First-principles data

In the lab, unstrained HgCl (I4/mmm) shows a volume of 27.35 Å³/atom (diffraction). At the r2SCAN+D3(BJ) level, HgCl (space group I4/mmm) (-2% biaxial strain in the (100) plane) shows a volume of 27.1 Å³/atom.

At the GFN1-xTB (tight binding) level, cubic AlP shows a volume of 21.5 Å³/atom.

According to PBE, CaFeCoP2 (space group I-4m2) has a volume of 14.3 Å³/atom.

According to PET-OMat-S (machine-learned potential), chalcopyrite GaCuTe₂ (space group I4̄2d) has a volume of 28.2 Å³/atom.

Measurements on LiBr (Fm-3m) find a volume of 20.81 Å³/atom (diffraction). At the PET-OMAD-S+D3(BJ) (machine-learned potential) level, rock-salt LiBr shows a volume of 18.7 Å³/atom.

According to PBE, SnGe₂Se₃ (space group Cm) has a volume of 25.6 Å³/atom.

At the PET-MAD-S 1.6 (machine-learned potential) level, Al₆Cu₃Pt (space group Pm) (uniaxially strained by +2% along [001]) shows a volume of 15.1 Å³/atom.

According to PET-MAD-S 1.6 (machine-learned potential), MoW₃O₁₂ (space group P4/mmm) (uniaxially strained by -3% along [100]) has a volume of 13.3 Å³/atom.

At the PBEsol level, stannite SnMnCu₂S₄ (space group I4̄2m) shows a volume of 19.6 Å³/atom.

According to MACE-MPA-0 (machine-learned potential), SnSiO₄ (space group P2) has a volume of 17.8 Å³/atom.

At the PBEsol level, NiIn4 (space group Ccce) (-1% biaxial strain in the (001) plane) shows a volume of 21.7 Å³/atom.

Experiment gives unstrained CuInO2 (R-3m) a volume of 13.60 Å³/atom (diffraction). According to PBEsol, 2H-CuInO2 (space group P63/mmc) (-2% biaxial strain in the (0001) plane) has a volume of 13.3 Å³/atom.

According to SevenNet-l3i5+D3(BJ) (machine-learned potential), Hf₂GeSiO₈ (space group I4̄) has a volume of 10.1 Å³/atom.

According to PBE+D3(BJ), Ga₂SeS (space group P6̄m2) (P6̄m2 site ordering, fraction of unlike pairs = 0%) has a volume of 23.1 Å³/atom.

At the r2SCAN level, AlScGa₂O₆ (space group P1) ((100) plane strained biaxially by +1%) shows a volume of 10.9 Å³/atom.

According to PBE, Ag₂As₂SnS₆ (space group P3̄) has a volume of 24.5 Å³/atom.

According to PET-MAD-S 1.6 (machine-learned potential), AlGaNi₂ (space group P4/mmm) has a volume of 11.8 Å³/atom.

At the LDA level, In₂ZnTe₄ (space group I4̄) ((001) plane strained biaxially by +1%) shows a volume of 32.0 Å³/atom.

At the PBE level, ThCr2Si2-type LaCo2P2 (space group I4/mmm) shows a volume of 16.0 Å³/atom.

At the PBEsol level, ZnMgO₂ (space group Pm) ((010) plane strained biaxially by +2%) shows a volume of 12.1 Å³/atom.

According to r2SCAN, Ti₂HfBa₃O₉ (space group Pmm2) has a volume of 13.5 Å³/atom.

At the PBE level, NiPdPtFe (space group Pmmm) shows a volume of 13.7 Å³/atom.

According to Stillinger-Weber (force field), Hg₂Cd₂S₃Se (space group Cm) has a volume of 25.7 Å³/atom.

According to PBEsol, Ga₂InAs₃ (space group P3m1) has a volume of 24.5 Å³/atom.

According to Stillinger-Weber (force field), ZnHgSSe (space group P3m1) has a volume of 23.6 Å³/atom.

Experiment gives unstrained Rb2NiF6 (Fm-3m) a volume of 16.83 Å³/atom (diffraction). At the PBEsol level, Rb2NiF6 (space group Fm-3m) (+2% biaxial strain in the (001) plane) shows a volume of 16.8 Å³/atom.

According to PBE+D3(BJ), BiSc3Se2Te4 (space group R3m) has a volume of 28.0 Å³/atom.

According to PBEsol, GaCuCs₂Cl₆ (space group P3̄m1) has a volume of 26.5 Å³/atom.

According to PW91, In₂NSb (space group P3m1) has a volume of 25.5 Å³/atom.

At the PBE level, InGaSe2 (space group I4/mcm) shows a volume of 27.6 Å³/atom.

Experimentally, unstrained SnSe2 (P-3m1) has a volume of 25.64 Å³/atom (diffraction). According to rev-vdW-DF2, 1T-SnSe2 (space group P-3m1) (+3% biaxial strain in the (0001) plane) has a volume of 27.2 Å³/atom.

At the PBE level, IrPtO4 (space group Cmmm) shows a volume of 11.1 Å³/atom.